DFT (r2SCAN) predicts that KTa3S6 [P-62m] has a lowest plasma energy E_p over electric-field directions of 0.21 eV, a solar absorptance of a flat surface of 73 %, a −Re(ε)/Im(ε) at a wavelength of 633 nm of 0.00, a reflectivity R(λ = 633 nm) of 21 % and a visible light transmittance of a film 10 nm thick of 79 %.
Experimentally, CuGaTe2 (chalcopyrite, I-42d) has a band gap of 1.23 eV. hybrid DFT (HSE06) gives CuAu-ordered CuGaTe2 a calculated smallest direct gap of 0.73 eV.
DFT (r2SCAN) gives Cs3TlF6 [Fm-3m] (remark: without LO-TO splitting) a highest Γ-point phonon frequency of 478 cm-1.
Measurements on GeO2 (P42/mnm) find a band gap of 4.68 eV (rutile). DFT (r2SCAN) predicts that rutile GeO2 has a calculated band gap of 2.35 eV.
hybrid DFT (HSE06) gives BaSn2SeI4 [I4/mcm] a calculated band gap of 2.18 eV.
In experiments on K2SnO3 (Pnma), the volume is 17.66 Å³/atom (diffraction). DFT (r2SCAN) gives K2SnO3 [Cmc21] an average volume per atom of 17.5 Å3/atom.
DFT (r2SCAN) predicts that MgCd2 [Pnma] (no spin) has a ΔH_f of -0.06 eV atom⁻¹.
r2SCAN, from the optical spectrum predicts that HfMo8Ga [R-3m] (wavelength: 633, thickness: 10) has a ħω_p (Drude) of 3.65 eV.
r2SCAN's bands with HSE06's correction to the gap (with spin-orbit coupling) predicts that vacancy-ordered double perovskite Rb2PdCl6 [Fm-3m] has a calculated signed energy gap E_g including SOC (negative for overlapping bands) of 2.26 eV.
r2SCAN+rVV10 gives Tl2IBr [Fm-3m] (remark: without LO-TO splitting) a highest Γ-point phonon frequency of 85 cm-1.
DFT (r2SCAN) predicts that CsNb3O6(SeO3)(TeO3) [P63] has a calculated band gap of 3.76 eV.
G0W0 from r2SCAN predicts that K2SiP2 [Ibam] has an offset of the smallest direct gap above the band gap in G0W0 starting from r2SCAN of 0.54 eV.
r2SCAN+rVV10 gives BiCdO2I [Cmcm] a ΔH_f of -1.16 eV atom⁻¹.
DD-RSH-CAM with spin-orbit coupling predicts that Rb2Ga2As2O7 [P-3m1] has a calculated band gap of 7.48 eV.
hybrid DFT (HSE06) gives Ta2O3F4 [Cmcm] a calculated band gap of 4.74 eV.
r2SCAN+rVV10 predicts that KLi3Se2 [P-3m1] has a minimum optical vibrational frequency of 92 cm-1, a highest Γ-point phonon frequency including LO–TO splitting of 428 cm-1 and a total width Δω of the hyperbolic spectral ranges of 200 cm-1.
DFT (r2SCAN) gives CsPd3HgS2 [R-3m] a total magnetic moment per atom of 0.00 μ_B/atom.
r2SCAN, for the best-conducting or the mean polarisation gives CaCu5-type SrCu5 a ħω_p of the lowest plasmon (most conductive polarisation or polarisation average) of 7.15 eV.
DFT (r2SCAN) predicts that NaZrTe2 [R-3m] has a ΔH_f of -1.10 eV atom⁻¹.
Experiment gives Bi2S3 (Pnma) a static permittivity of 100 (single crystal). r2SCAN+D4 gives Bi2S3 [R-3m] a total (electronic + ionic) dielectric constant of 56.0.
rev-vdW-DF2 gives ZrIBr [Pmn21] a total magnetic moment per atom of 0.00 μ_B/atom.
DFT (r2SCAN) gives CaMgAs [P4/nmm] a ΔH_f of -0.82 eV atom⁻¹.
DFT (r2SCAN) gives K2NaGaP2 [Ibam] (gap: HSE06, wavelength: 589, thickness: 500) a calculated E_P at the smallest direct gap of 0.03 eV.
hybrid DFT (HSE06) predicts that Hf7O10F8 [P21/m] has a high-frequency dielectric constant of 3.19, a lowest optical phonon frequency at Γ of 23 cm-1 and a highest Γ-point phonon frequency including LO–TO splitting of 887 cm-1.
r2SCAN+rVV10 predicts that AgZn2GaTe4 [P-42m] has a density ρ of 5.83 g/cc, an energy relative to the most stable decomposition products of 24 meV per atom and a cohesive energy per atom of 2.84 eV atom⁻¹.
DFT (r2SCAN) gives NiSi4 [P3m1] (no spin) a density ρ of 3.47 g/cc, a cohesive energy per atom of 4.75 eV atom⁻¹ and a D(E_F) of 0.186 per eV per atom.
Measurements on KIO3 (P1) find a formation enthalpy of -508.4 kJ/mol, or -1.054 eV/atom (298 K). DFT (r2SCAN) predicts that KIO3 [P-421c] has a ΔH_f of -0.99 eV atom⁻¹.
G0W0 from r2SCAN (with r2SCAN's spin-orbit coupling added) predicts that SrSiH6 [R-3] has a minimum vertical band gap from one-shot GW with spin-orbit coupling of 5.27 eV and a calculated difference between the direct and fundamental band gaps (G0W0+SOC) of 0.98 eV.
DFT (r2SCAN) gives NaTeOF5 [P1] a total magnetic moment per atom of 0.00 μ_B/atom.
DFT (r2SCAN) gives Sc7P3 [P63mc] a total magnetic moment per atom of 0.11 μ_B/atom.
DFT (r2SCAN) predicts that SrAlO(BO3) [Pccn] has a total magnetic moment per atom of 0.00 μ_B/atom.
DFT (r2SCAN) gives Y2Mo3Si4 [P21/c] a density ρ of 6.36 g/cc, an energy relative to the most stable decomposition products of 7 meV per atom, a cohesive energy per atom of 5.55 eV atom⁻¹ and a D(E_F) of 0.32 per eV per atom.